Crystal, Space group, System, Method, Bulk modulus K [GPa], measured
LiFe2AlRh2O8, P4_32_12, -, r2SCAN+U, 188, -
Nb3V2O6, R3, -, r2SCAN+U, 154, -
Mg2Ni3O8, P6_3mc, -, r2SCAN+U, 163, -
Ca9Sn3O2, P-3m1, -, r²SCAN, 49, -
LiLa2Mg16, R3m, -, r²SCAN, 38, -
β-GeTe, -, -, r²SCAN, 52, "GeTe (rhombohedral, R3m): bulk modulus 38.7 GPa (ceramic, 300 K, derived from ultrasonic sound velocities)"
CsHf3Bi4Sb, P3m1, -, r²SCAN, 24, -
IrGaGe, P4mm, -, PBEsol, 146, -
Na2PdC2, P-3m1, -, r²SCAN, 49, -
Zr3Al2SiC5, P6_3mc, -, r2SCAN+rVV10, 196, -
Na2Ta3S6, P-62m, -, r²SCAN, 69, -
Pd2AuZn, P4/mmm, -, r²SCAN, 161, -
Hf2Te, C2/m, -, r²SCAN, 85, -
Y2Ru, Fm-3m, no spin, r²SCAN, 75, -
FeHf4S8, F-43m, -, r2SCAN+rVV10, 71, -
Cr2TiV2O10, Pm, -, r2SCAN+U, 124, -
K2BaYSe3Br, P2_1/m, -, r²SCAN, 30, -
PbSc2S4, Pnma, -, r²SCAN, 74, -
Ag2Ge2Sb2Se5S, P2_1, -, r²SCAN, 30, -
monazite-type CaSO4, P21/c, -, r²SCAN, 61, "CaSO4 (orthorhombic, Cmcm): bulk modulus 52.2 GPa (single crystal, 298 K, Reuss value from single-crystal elastic constants)"
Tc2Os3C, P6_3/mmc, -, r²SCAN, 375, -
CuMg2AlSe4, I-42m, -, r²SCAN, 58, -
Cu3Sn2Si3P6, I-43m, -, PBEsol, 89, -
α-MoTe2, -, -, r2SCAN+D4, 37, "bulk modulus 39.41 GPa (powder, synchrotron X-ray diffraction in a diamond anvil cell)"
Cs2HgSnTe4, Fddd, -, r2SCAN+rVV10, 13, -
Sc2MoTc3, P63/mmc, -, LDA, 208, -
Lu5Co3, P4/ncc, -, PBEsol, 84, -
Ag4MgCdGe2Te8, P-4, -, r²SCAN, 42, -
Ge2SiSe3, P2_1/m, -, r2SCAN+rVV10, 29, -
GdBiFe2O6, Pmc2_1, -, r²SCAN, 182, -
Ba2Sc2O5, Pbam, -, r²SCAN, 108, -
Cu2PdTe3, P6_3/mmc, -, r²SCAN, 86, -